Formula, Symmetry, System, Theory, Calculated band gap [eV], experiment
Li2RuSb2(010) surface, Cmcm, film thickness 14.0 Å, GGA-PBEsol, 0.00, -
rhombohedral perovskite lanthanum aluminum oxide(11-20) surface, -, film thickness 5.4 Å, GGA-PBEsol, 3.69, "bulk LaAlO3 (rhombohedral perovskite, R-3c): band gap 5.5 eV (single crystal, 300 K, VUV optical absorption)"
Sb4SSeTe4, C2/m, "nanosheet, 2-layer stack", HSE, 0.67, -
Y2O3 (yttrium(III) oxide), R-3c, -, HSE06@PBE, 6.10, "Y2O3 (bixbyite, Ia-3): band gap 5.5 eV"
InGaAl4As6, C222, -, GGA-PBEsol, 1.14, -
alpha-PbO2-type germanium oxide, -, -, rSCAN, 2.57, "GeO2 (rutile, P42/mnm): band gap 4.68 eV (10 K, optical absorption)"
Ta2WSi6, C222, -, AM05, 0.00, -
PtNiGeSi, Pmm2, -, GGA-PBEsol, 0.00, -
Ga2O3, -, "(100) film, about 12 Å thick, with Al for the outermost Ga", HSE06@PBE, 4.56, -
ClF3 (chlorine trifluoride), Cmc21, -, GLLB-SC, 4.73, -
TiGeSi2N4O2, P1, -, GW (G0W0 from PBE), 4.76, -
layered hexagonal aluminum nitride(11-20) surface, P63/mmc, film thickness 6.6 Å, GGA-PBEsol, 2.09, "bulk AlN (hexagonal, P63mc): band gap 6.28 eV (0 K)"
BaRu2P2(101) surface, I4/mmm, film thickness 11.4 Å, GGA-PBE, 0.00, -
ilmenite-type LiAsO3, R-3, "(11-20) surface, 9.6 Å film", HSE06@PBE, 4.78, -
In4AlGa3P4As4, P1, -, GGA-PBEsol, 0.53, -
CuPt-type InAlP2(11-20) surface, -, film thickness 8.0 Å, HSE06@PBE, 2.10, "Al0.5In0.5P (alloy, F-43m): smallest direct gap 2.69 eV (film, 5 K)"
In2GaN3, P3m1, "(11-20) surface, 6.8 Å film", PBE+D3(BJ), 0.77, -
Zr3CN2(10-10) surface, P-3m1, film thickness 5.7 Å, GGA-PBE, 0.00, -
MgRuO3, R3c, -, HSE, 0.00, -
cubic SbNa3(110) surface, Fm-3m, film thickness 5.3 Å, GGA-PBE, 0.28, "SbNa3 (hexagonal, Na3As type, P63/mmc): band gap 1.1 eV (n-type)"
Mg2CdZnS2O2, Pm, -, HSE06@PBE, 2.42, -
Si3Ge2Sn(11-20) surface, P3m1, "hydrogen-terminated film, 8.1 Å thick", LDA, 1.21, -
L12 CuNi3(111) surface, -, film thickness 8.1 Å, r²SCAN, 0.00, -
W2Se3S, Cm, "sheet, 2 layers", r2SCAN+D3(BJ), 1.42, -
Li6SbAs, R-3m, -, HSE06@PBE, 1.44, -
MgCdSe2, P3m1, -, HSE06@PBE, 2.11, -
alpha-tin, -, -, PBE+D3, 0.00, "band gap 0.0 eV (α (gray tin), zero-gap)"
InAlPSb(11-20) surface, R3m, film thickness 10.8 Å, HSE06@PBE, 1.39, -
WZ indium(III) phosphide(10-10) surface, -, film thickness 14.5 Å, HSE06@PBE, 1.46, "InP (P63mc): band gap 1.42 eV (nanostructure, 300 K, photoluminescence)"
tiemannite (mercuric selenide), -, "(110) slab, film thickness 11.1 Å", GGA-PBEsol, 0.25, bulk HgSe (F-43m): band gap 0.0 eV (zero-gap material)
Co2AsI, P-6m2, -, GGA-PBEsol, 0.00, -
TaNbW2As8, Cm, -, GGA-PBEsol, 0.00, -